Calculated properties

crystal  space group  system  experiment  functional  remark  result
Zn2Ni6Ge  #189  neutral Ge_Ni defect (12-fold site), 27-atom cell  -  PBEsol  -  density of states within about 0.4 eV of the Fermi level 0.782 states/eV per atom
Cr3Ta13  #38  neutral V_Cr defect (14-fold site), 32-atom cell  -  r2SCAN  -  density of states within about 0.4 eV of the Fermi level 1.114 states/eV per atom
InGaAl2P4  I-4  Cd substituting for Al (site 2 of 2), 1 in 10  -  optB88-vdW  doubtful: it includes the strain energy of another functional's geometry  substitution energy 2.28 eV
Ti3Cu4Ge2  P-62m  (10-10) surface, 10.6 Å film  -  HSE06  doubtful: it includes the strain energy of another functional's geometry  surface energy 2.06 J/m2
AgNCO  #63  Cr_Ag defect, 25% Cr  undoped AgNCO (Cmcm): optical gap 4.0 eV (optical)  r2SCAN  doubtful: the moment doesn't fit the electron count, so bands are partly filled on this k-mesh  calculated widest gap near the Fermi level 0.382 eV; calculated gap between filled and empty levels 0.000 eV
MoSSe  -  Cl_Se defect in a sheet, 1 in 12  -  r2SCAN  doubtful  work function 4.17 eV
NaScP2S6  Fdd2  Zr substituting for Sc, 1 in 4  -  optPBE-vdW  doubtful: it includes the strain energy of another functional's geometry  substitution energy 1.63 eV
GaTaO4 (gallium orthotantalate)  #12  (001) slab, 19.1 Å film  -  PBEsol  -  ionization potential 6.97 eV
(110) AgPdZrMg surface  #216  13.9 Å film  -  HSE06  doubtful: it includes the strain energy of another functional's geometry  surface energy 1.21 J/m2
(10-10) Ni2Ca surface  #194  4.3 Å film  bulk Ni2Ca (Fd-3m): band gap 0 eV (a metal, no gap)  HSE03  -  calculated band gap 0.00 eV
CdNi4Lu  #216  neutral He_i defect, 24-atom cell  -  PBEsol  -  density of states within about 0.4 eV of the Fermi level 0.816 states/eV per atom
(010) Ga2Zr surface  #65  6.4 Å film  -  r2SCAN  -  mean distance to the nearest neighbour 2.810 Å; distance between the film's outermost nuclei 4.402 Å; shortest distance between two atoms 2.760 Å
famatinite-type Cu3AsSe4  -  Be_Cu defect (site 1 of 2), 1 in 12  -  TM  -  density of states within about 0.4 eV of the Fermi level 0.392 states/eV per atom
(110) VRb2F2Cl4 surface  #12  22.4 Å film  -  HSEsol  -  magnetic moment 0.11 μB/atom
Rh5W3  #38  neutral V_Rh defect (site 3 of 3), 32-atom cell, W-rich  -  HSE06  doubtful: it includes the strain energy of another functional's geometry  formation energy 3.27 eV
Al2Rh3W  -  (101) slab, about 11 Å thick ({301} on the underlying tetragonal axes), with Ti for the outermost Al  -  HSE06  -  density of states within about 0.2 eV of the Fermi level 0.259 states/eV per atom
Ag3Cu3Sc4  #38  -  -  HSE06  -  formation energy -0.24 eV/atom
Au2Cu3Al2  -  (001) film, about 13 Å thick (on the ordered crystal's own axes), with Si for the outermost Al  -  LDA  -  density of states within about 0.2 eV of the Fermi level 0.413 states/eV per atom
BaSrTi2O6  Imm2  -  -  PBEsol  -  mean distance from Sr to its 12 nearest neighbours 2.789 Å
SrS3  Aea2  (010) surface, 16.1 Å film  -  v2-sregTM  -  calculated smallest direct gap 1.428 eV
Pt2Si3  #194  -  -  v2-sregTM  -  density of states within about 0.4 eV of the Fermi level 0.278 states/eV per atom
Al3Cu3IrCo2  #42  -  -  HSE06  -  calculated band gap 0.00 eV
Ge8SSe2Te5  Pm  Sb substituting for Ge (site 8 of 8), 1 in 16  -  r2SCAN  -  lattice constant a 9.948 Å; lattice constant b 4.091 Å; lattice constant c 11.30 Å; mean distance from the doped site to its 6 nearest neighbours 3.077 Å; change in volume per atom 1.438 %
InTaO4 (indium orthotantalate)  #65  (100) slab, 16.9 Å film  -  r²SCAN+D3(BJ)-ATM  -  ionization potential 7.00 eV